DFT results

We ran DFT (r2SCAN) on cobalt diarsenide (space group P21/c) (remark: without LO-TO splitting) and found that its maximum zone-center phonon frequency (no LO-TO splitting) is 323 cm^-1.

When Pb3S2Se (space group Cmc21) (same cell size and shape as Hg3S2Se) is calculated with DFT (r2SCAN) (remark: doubtful: differences from other cells or methods may come from unequal k-meshes, smearings or other settings; without LO-TO splitting), the maximum zone-center phonon frequency (no LO-TO splitting) is 284 cm^-1.

When NaBeSb (space group P-6m2) is calculated with AM05 (remark: without LO-TO splitting), the maximum zone-center phonon frequency (no LO-TO splitting) is 538 cm^-1.

When CrB-type ScGa is calculated with hybrid DFT (HSE06) (remark: without LO-TO splitting), the maximum zone-center phonon frequency (no LO-TO splitting) is 242 cm^-1.

When Mn2CoGe (space group F-43m) (-3% equibiaxial strain in (001), other strain components zero) is calculated with DFT (PBEsol) (remark: without LO-TO splitting), the maximum zone-center phonon frequency (no LO-TO splitting) is 305 cm^-1.

When SiGe (space group Pmm2) is calculated with DFT (PBEsol) (remark: without LO-TO splitting), the maximum zone-center phonon frequency (no LO-TO splitting) is 469 cm^-1. Measurements on Si0.5Ge0.5 (diamond-type random alloy, Fd-3m) find a highest zone-centre phonon of 490 cm⁻¹ (film, 300 K, Raman scattering).

When ordered AlAs0.8Sb0.2 (space group R3m) (same cell size and shape as Ga5As4Sb) is calculated with DFT (PBEsol) (remark: without LO-TO splitting), the maximum zone-center phonon frequency (no LO-TO splitting) is 383 cm^-1.

When germanium diselenide (space group P63mc) is calculated with optB88-vdW (remark: without LO-TO splitting), the maximum zone-center phonon frequency (no LO-TO splitting) is 262 cm^-1.

We ran SG4 on CaCdOS (space group P63mc) (same cell size and shape as CaCdOSe) (remark: without LO-TO splitting) and found that its maximum zone-center phonon frequency (no LO-TO splitting) is 502 cm^-1.

When beta-Al2TiO5 (space group Cmcm) (+1.5% biaxial strain in the (100) plane, other dimensions held) is calculated with DFT (PBEsol) (remark: without LO-TO splitting), the maximum zone-center phonon frequency (no LO-TO splitting) is 839 cm^-1.

We ran DFT (PBEsol) on OsAlO4 (space group P21/c) (remark: without LO-TO splitting) and found that its maximum zone-center phonon frequency (no LO-TO splitting) is 759 cm^-1.

We ran GFN1-xTB (tight binding) on Cu2CdI4 (space group I-42m) (remark: without LO-TO splitting) and found that its maximum zone-center phonon frequency (no LO-TO splitting) is 188 cm^-1.